When Y2ScInN4 in R3m, rhombohedral (-3% biaxial strain in the (0001) plane) is calculated with PET-OMat-S (machine-learned potential), the volume is 12.9 Å³/atom.

We ran PBEsol on K2Ag2SeTe in P4mm, tetragonal and found that its elastic constant C33 is 44.14 GPa and its elastic constant C44 is 11.13 GPa.

We ran r2SCAN on YSc4InN6 in Amm2, orthorhombic (-2.4% biaxial strain in the (001) plane) and found that its lattice constant a is 4.505 Å, its lattice constant b is 11.05 Å, its lattice constant c is 6.752 Å, its density is 4.618 g/cm³, its mean distance to the nearest neighbour is 2.153 Å and its shortest distance from In to its first shell of neighbours is 2.223 Å.

In the lab, Si0.5Ge0.5 (diamond-type random alloy, Fd-3m) shows a highest zone-centre phonon of 490 cm⁻¹ (film, 300 K, Raman scattering). When zinc-blende SiGe (at 2 GPa) is calculated with PBEsol+D3(BJ) (remark: without LO-TO splitting), the highest zone-center phonon frequency is 425 cm-1.

We ran SevenNet-0 (machine-learned potential) on MgSiO3 (magnesium metasilicate) in C2/m, monoclinic and found that its lowest optical phonon at the zone centre (negative if imaginary) is 135.7 cm⁻¹.

We ran r2SCAN on GeTi3O8 in P312, trigonal (-3% uniaxial strain along [0001]) and found that its lowest optical phonon at the zone centre (negative if imaginary) is -63.21 cm⁻¹.

We ran PBE on Ti2InCN2 in Cm, monoclinic (+1% uniaxial strain along [100]) and found that its energy relative to the unstrained cell is 0.333 meV/atom and its uniaxial stress, positive in tension is 1.210 GPa.

We ran PBEsol on Nb3CrN4 in Imm2, orthorhombic (at 3 GPa) and found that its longest distance from Nb to its first shell of neighbours is 2.238 Å and its change in volume is -0.869 %.

When Mg3Ni3As4 in P-43m, cubic is calculated with PBEsol, the formation energy is -0.29 eV/atom.

We ran PBE on AgIn4AuSn4 in C2, monoclinic (+0.8% biaxial strain in the (010) plane) (remark: doubtful) and found that its density of states within about 0.2 eV of the Fermi level is 0.454 states/eV per atom.

We ran PBE on In4Sb3As in P-43m and found that its volume is 34.7 Å³/atom.

When Ni (fcc, Fm-3m) is measured, the ordered moment is 0.6 μB (for Ni, 0 K, neutron diffraction). We ran WC on Ni (nickel) (spins ferromagnetic) and found that its density of states within about 0.4 eV of the Fermi level is 1.501 states/eV per atom, its spin polarisation near the Fermi level is -66.96 % and its largest spin moment on one atom is 0.618 μB.

Experiment gives unstrained GaN (zinc blende, F-43m) an electronic permittivity of 5.35 (single crystal, 300 K). We ran PBE+D3(BJ)-ATM on zinc-blende GaN in F-43m (+1.2% biaxial strain in the (001) plane) and found that its lowest optical phonon at the zone centre (negative if imaginary) is 517.1 cm⁻¹ and its mean electronic relative permittivity is 6.101.

When Ba2LaAsO6 in C2/m, monoclinic (on the lattice of Ba2LaSbO6) is calculated with r2SCAN, the theoretical smallest direct gap is 3.614 eV.

When tetragonal lanthanum carbide is calculated with PBEsol, the lowest optical phonon at the zone centre (negative if imaginary) is 288.1 cm⁻¹.

We ran r2SCAN on InGaS3 in R3c, rhombohedral and found that its volume is 20.2 Å³/atom.